Simulation summary

At the PBE level, a 2D form of S4Se2W3 shows a unit-cell parameter a of 5.591 Å, a mean NN distance of 2.446 Å and a vertical distance between the top and bottom atoms of 3.298 Å.

At the PBEsol level, CGeSi2 (space group R3m, rhombohedral) shows a unit-cell parameter a of 3.405 Å, a unit-cell edge length c of 35.58 Å, a crystallographic density D_x of 3.926 g/cc and a mean NN distance of 2.054 Å.

At the PBE level, wurtzite AsB (space group P6_3mc, hexagonal) shows a unit-cell parameter a of 3.389 Å, a unit-cell edge length c of 5.608 Å, a crystallographic density D_x of 5.103 g/cc, a mean NN distance of 2.080 Å, a shortest B nearest-neighbour distance of 2.080 Å and a distance from boron to the furthest atom in its first coordination sphere of 2.099 Å. When AsB (zincblende, F-43m) is measured, the density is 5.22 g/cm³ (300 K).

At the PBEsol level, Cs2AgSbCl6 double perovskite (space group Fm-3m) shows a unit-cell parameter a of 10.57 Å, a crystallographic density D_x of 3.982 g/cc and a mean NN distance of 2.861 Å. In experiments on it, a = 10.713 Å (powder X-ray diffraction).

According to PBEsol, AlGaInN3 (space group P2_1, monoclinic) has a unit-cell parameter a of 5.662 Å, a lattice parameter b of 5.274 Å, a unit-cell edge length c of 5.667 Å, a crystallographic density D_x of 5.739 g/cc, a mean NN distance of 1.944 Å and an angle between the a and c axes of the conventional cell of 119.9 degrees.

According to PBE, rock-salt TiN (space group Fm-3m) has a unit-cell parameter a of 4.247 Å, a crystallographic density D_x of 5.364 g/cc, a mean NN distance of 2.124 Å, a shortest N nearest-neighbour distance of 2.124 Å and a distance from nitrogen to the furthest atom in its first coordination sphere of 2.124 Å. When TiN (Fm-3m) is measured, a = 4.24 Å (cubic, 298 K) and the density is 5.44 g/cm³ (cubic, theoretical (X-ray) density).

At the PBE level, CoGa6Pt6Y4 (space group Im-3m, cubic) shows a unit-cell parameter a of 8.485 Å.

According to LDA, Al3AsP2 (space group Imm2, orthorhombic) (+1.6% biaxial strain in the (001) plane) has a unit-cell parameter a of 3.958 Å, a lattice parameter b of 11.87 Å, a unit-cell edge length c of 5.414 Å, a crystallographic density D_x of 2.844 g/cc, a mean NN distance of 2.380 Å and a shortest P nearest-neighbour distance of 2.369 Å.